First-principles data

Na3Fe2SbO6 (C2/m) was studied in r2SCAN+U, where its largest atomic moment equals 3.49 μB, its magnetisation equals 0.00 T and its lead of parallel spins over the best other order equals -2 meV per magnetic atom.
ZrVCrGa (F-43m) was studied in r2SCAN+rVV10, where its largest atomic moment equals 3.28 μB, its magnetisation equals 0.00 T and its lead of parallel spins over the best other order equals -684 meV per magnetic atom.
CeNi2Zn (R-3m) was studied in DFT-r2SCAN, where its largest atomic moment equals 0.88 μB, its magnetisation equals 0.00 T and its size of the spin polarisation at Fermi level equals 0.0 %.
U2HfO6 (P2_1/m) was studied in DFT-r2SCAN, where its largest atomic moment equals 1.64 μB.
Within DFT-r2SCAN, ferric orthophosphate (FePO4) (P1) is found to have a largest atomic moment of 3.76 μB, a magnetisation of 0.00 T and a lead of parallel spins over the best other order of -25 meV per magnetic atom. In experiments on FePO4 (Pnma), the ordered moment is 4.15 μB (for Fe, at 2 K, by neutron diffraction, on a powder).
Within r2SCAN+rVV10, Gd2RuC2Br (Amm2) is found to have a largest atomic moment of 7.03 μB, a magnetisation of 1.50 T, a size of the spin polarisation at Fermi level of 0.0 % and a lead of parallel spins over the best other order of 5 meV per magnetic atom.
MnRhSb (P4/nmm) was studied in DFT-r2SCAN (remark: the magnetic order is undecided), where its largest atomic moment equals 4.12 μB, its magnetisation equals 0.00 T, its size of the spin polarisation at Fermi level equals 0.0 % and its lead of parallel spins over the best other order equals -1 meV per magnetic atom. Experiment gives MnRhSb (C1_b half-Heusler, F-43m) a saturation moment per atom of 1.21 μB.
Within DFT-r2SCAN, Mn3Fe2Ta2O12 (P1) is found to have a largest atomic moment of 3.85 μB, a magnetisation of 0.00 T and a lead of parallel spins over the best other order of -135 meV per magnetic atom.